Computed values

| compound | symmetry | measured | theory | remark | result |
|---|---|---|---|---|---|
| Rb3CuHg2Cl8 | P-3m1 | - | r2SCAN+rVV10 | - | closest Hg–Cl contact distance 2.40 Å; closest Cu–Cl contact distance 2.47 Å; closest Rb–Cl contact distance 3.10 Å |
| Cd(C2H6OS)2(SCN)2 | P-1 | - | r2SCAN + SOC | - | r2SCAN gap with SOC 4.37 eV |
| InGa2Sn2 | I4/mmm | - | r2SCAN meta-GGA | - | closest Ga–Ga contact distance 2.45 Å; closest Ga–Sn contact distance 2.84 Å; closest In–Sn contact distance 3.63 Å |
| GaSi3C3N | Pm | - | r2SCAN meta-GGA | - | effective electron mass at 7° to the ab-plane normal 0.40 mₑ; electron effective mass along b 0.41 mₑ; effective mass mn* for electrons 7° away from the a axis 0.52 mₑ |
| Pd9CuAg2 | P4/mmm | - | r2SCAN meta-GGA | - | mean Bader basin volume V_Bader of Pd 15.5 Å³; mean Bader basin volume V_Bader of Cu 11.2 Å³; mean Bader basin volume V_Bader of Ag 14.8 Å³ |
| La6CoRuIn2 | Fm-3m | - | r2SCAN meta-GGA | - | mean Bader basin volume V_Bader of La 27.2 Å³; mean Bader basin volume V_Bader of Co 19.9 Å³; mean Bader basin volume V_Bader of Ru 25.3 Å³; mean Bader basin volume V_Bader of In 51.3 Å³ |
| Zr3CN2 | P-3m1 | - | r2SCAN meta-GGA | - | mean Bader basin volume V_Bader of Zr 11.5 Å³; mean Bader basin volume V_Bader of C 14.1 Å³; mean Bader basin volume V_Bader of N 13.0 Å³ |
| CsBaPuCl6 | P-31c | - | r2SCAN+rVV10 shifted to the HSE06 gap | - | refractive index at 589 nm (E ⊥ c) 1.60; n (E ∥ c, λ = 589 nm) 1.57 |
| Ba3In8Al3 | C2/m | - | r2SCAN meta-GGA | - | interband imaginary permittivity ε″ at 3 eV 13; interband imaginary permittivity ε″ at 5 eV 3.8 |
| InSeS | P21/c | - | r2SCAN + SOC | - | magnitude of the valence-band spin splitting 0.00 meV; k-linear spin-splitting coefficient of the valence band 0.00 eV Å; CB spin splitting 0.00 meV; k-linear conduction-band spin-splitting coefficient 0.00 eV Å |
| Fe3O2(BO3) | P2/m | - | r2SCAN+U | - | Fe 3d electron count per atom (filled states) 6.0; DOS-weighted average of E − E_VBM over occupied Fe 3d states -4.59 eV; B 2p electron count per atom (filled states) 1.0; DOS-weighted average of E − E_VBM over occupied B 2p states -6.42 eV; O 2p electron count per atom (filled states) 5.1; DOS-weighted average of E − E_VBM over occupied O 2p states -4.66 eV |
| MgCuAg2 | I-4m2 | - | r2SCAN meta-GGA | - | plasma energy 8.69 eV; r.m.s. Fermi speed 12.9 ×10⁵ m/s; interconnect figure of merit ρλ 8.53 ×10⁻¹⁶ Ω m²; minimum plasma energy ħω_p 8.49 eV; maximum plasma frequency 9.07 eV; figure of merit ρλ along the optimal transport axis 7.76 ×10⁻¹⁶ Ω m² |
| Hf2Co2Sn | Cmmm | - | r2SCAN meta-GGA | - | absolute value of the spin moment μS at the Co site (SOC included) 0.95 Bohr magnetons |
| Sc4Rh2CuAu | R-3m | - | r2SCAN meta-GGA | metallic, and in good metals electrons carry most of the heat | bulk modulus divided by modulus of rigidity 2.98; speed of longitudinal sound waves 4.86 km s⁻¹; transverse elastic wave velocity vt 2.34 km s⁻¹; mean sound velocity vm 2.63 km s⁻¹; Debye temperature θD 302 K; amorphous limit of the lattice thermal conductivity 0.79 W m⁻¹ K⁻¹ |
| Cu6CrO8 | Fm-3m | - | HSE06 hybrid DFT | - | largest sphere-integrated Cr moment magnitude 2.11 Bohr magnetons; largest sphere-integrated Cu moment magnitude 0.69 Bohr magnetons; largest sphere-integrated O moment magnitude 0.12 Bohr magnetons |
| ZrV5P3 | P21/m | - | r2SCAN meta-GGA | - | theoretical density 5.96 g cm⁻³ |
| BaAg2InSe4 | I-42m | - | r2SCAN+rVV10 | - | volume 26.8 A^3/atom |
| CaScGa2 | P4/mmm | - | r2SCAN meta-GGA | - | ΔHf -0.56 eV per atom |
| VMoPt2 | P4/mmm | - | r2SCAN meta-GGA | - | mean Bader basin volume V_Bader of V 9.6 Å³; mean Bader basin volume V_Bader of Mo 13.8 Å³; mean Bader basin volume V_Bader of Pt 17.7 Å³ |
| Sn4SbTe2S | P2/m | - | r2SCAN+rVV10 | - | EFG tensor eigenvalue Vzz for Sb 4.63 ×10²¹ V/m²; (Vxx − Vyy)/Vzz at the Sb site 0.43; abs(CQ) for Sb 60.8 MHz; maximum antimony nuclear quadrupole resonance (NQR) frequency 17.7 MHz; EFG tensor eigenvalue Vzz for S 1.33 ×10²¹ V/m²; (Vxx − Vyy)/Vzz at the S site 0.72 |
| LaCdPO | R-3m | - | r2SCAN meta-GGA | - | volume 20.4 A^3/atom |
| ScPd3Ga | Cmcm | - | r2SCAN meta-GGA | - | Sc 3d electron count per atom (filled states) 1.7; DOS-weighted average of E − EF over occupied Sc 3d states -2.90 eV; Pd 4d electron count per atom (filled states) 9.3; DOS-weighted average of E − EF over occupied Pd 4d states -3.21 eV; Ga 4s electron count per atom (filled states) 1.2; DOS-weighted average of E − EF over occupied Ga 4s states -6.98 eV |
| Bi12TiO20 | I23 | band gap 3.1 eV (optical absorption edge) | GW (G₀W₀@r2SCAN) | - | computed smallest direct band-gap energy Eg,dir 4.13 eV; renormalisation factor Z at the valence-band maximum 0.76; CBM quasiparticle weight Z 0.82; computed fundamental gap including spin–orbit effects 3.42 eV; computed Eg^dir (with SOC) 3.74 eV |
| lead pyrovanadate | P21/c | - | r2SCAN meta-GGA | - | O 2p electron count per atom (filled states) 4.8; DOS-weighted average of E − E_VBM over occupied O 2p states -2.29 eV |